Computed values

* cesium monouranate (Cs₂UO₄) (#139): PET-MAD-S 1.6+D3(BJ) (machine-learned potential) volume per atom 20.2 Å3/atom
* Co3C (R-3c): DFT-PBEsol volume per atom 9.2 Å3/atom
* Al₃In₃P₂As₃Sb (#25): DFT-PBEsol volume per atom 25.4 Å3/atom
* CaH2 (Fm-3m), +1% biaxial strain in the (001) plane: r2SCAN0 volume per atom 13.5 Å3/atom; vs experiment: unstrained CaH2 (Pnma): volume 11.98 Å³/atom (diffraction)
* Ag₃InP₂O₈ (#12), ε_biax = +3% in the (001) plane: MACE-MPA-0 (machine-learned potential) volume per atom 13.6 Å3/atom
* CoPdNi (Imm2), +0.8% biaxial strain in the (001) plane: EAM (force field) volume per atom 12.6 Å3/atom
* Cd₃Hg₂S₃Te₂ (#119): SOGGA11 volume per atom 32.2 Å3/atom
* silver dicyanamide (AgC₂N₃) (#62), ε_biax = -3% in the (001) plane: DFT-PBEsol volume per atom 14.8 Å3/atom; vs experiment: unstrained AgC2N3 (Pnma): volume 14.53 Å³/atom (diffraction)
* LaYO₂Te (#107), ε_biax = -1.6% in the (001) plane: DFT-PBEsol volume per atom 19.7 Å3/atom
* SnGeSTe (#6), under uniaxial strain of -1.5% in the [010] direction: rev-vdW-DF2 volume per atom 26.4 Å3/atom
* β-molybdenum disilicide (#180): DFT-PBEsol volume per atom 13.2 Å3/atom; vs experiment: MoSi2 (I4/mmm): volume 13.42 Å³/atom (diffraction)
* carbon tetraiodide (CI₄) (#121), under uniaxial strain of +1.6% in the [110] direction: HSE06+D3 volume per atom 41.1 Å3/atom
* Fe₇Al (#225): PET-OMat-S (machine-learned potential) volume per atom 11.9 Å3/atom
* Mo₆SnPb (#200), ε_biax = +1.5% in the (001) plane: DFT-r2SCAN volume per atom 17.2 Å3/atom
* Cu₄Rh (#87): optPBE-vdW volume per atom 12.7 Å3/atom
* ZrIr₂Co (#123): DFT-r2SCAN volume per atom 14.6 Å3/atom
* Nb₈Ti₃AlMo₄ (#221): DFT-r2SCAN volume per atom 16.9 Å3/atom
* Pb₂ZnSnTe₄ (#123): DFT-r2SCAN volume per atom 31.8 Å3/atom
* RbBrCl2 (R-3m), +2% biaxial strain in the (0001) plane: DFT-HSE06 volume per atom 33.3 Å3/atom
* Cu₄ScInAl₂S₄Se₄ (#5), ε_biax = +2% in the (100) plane: DFT-PBEsol volume per atom 21.2 Å3/atom
* Ga2SSeTe (Cm): DFT-HSE06 volume per atom 26.9 Å3/atom
* LaZn₄Ga₂ (#65): PET-OMat-S (machine-learned potential) volume per atom 18.6 Å3/atom
* MnRh (Pm-3m): DFT-r2SCAN volume per atom 13.8 Å3/atom; vs experiment: volume 14.10 Å³/atom (diffraction)
* Ni3AuCu2Sn2 (Amm2), +3% uniaxial strain along [001]: DFT-r2SCAN volume per atom 14.3 Å3/atom
* Zr3NbAl2C2 (P-3m1), P-3m1 order with 17% unlike pairs: DFT-PBEsol volume per atom 16.2 Å3/atom
* NaZnBiSb (I4/mmm): DFT-r2SCAN volume per atom 28.1 Å3/atom
* molybdenite (molybdenum(IV) sulfide) (#194), at 2 gigapascals: r2SCAN+rVV10 volume per atom 17.4 Å3/atom; vs experiment: MoS2 (P63/mmc) at ambient pressure: volume 17.73 Å³/atom (diffraction)
* Na4TeO5 (I4): DFT-PBEsol volume per atom 12.9 Å3/atom; vs experiment: Na4TeO5 (P-1): volume 11.88 Å³/atom (diffraction)
* pyrochlore Lu₂Pt₂O₇, ε_biax = -1.2% in the (111) plane: PET-OMAD-S (machine-learned potential) volume per atom 11.4 Å3/atom
* Zr₃VIn₂C₂ (#156): r2SCAN+rVV10 volume per atom 17.0 Å3/atom
* Eu₂PtCuAl₄ (#38): DFT-HSE06 volume per atom 21.3 Å3/atom
* C7H7NO3Te (P-1): HSE06+D3 volume per atom 10.9 Å3/atom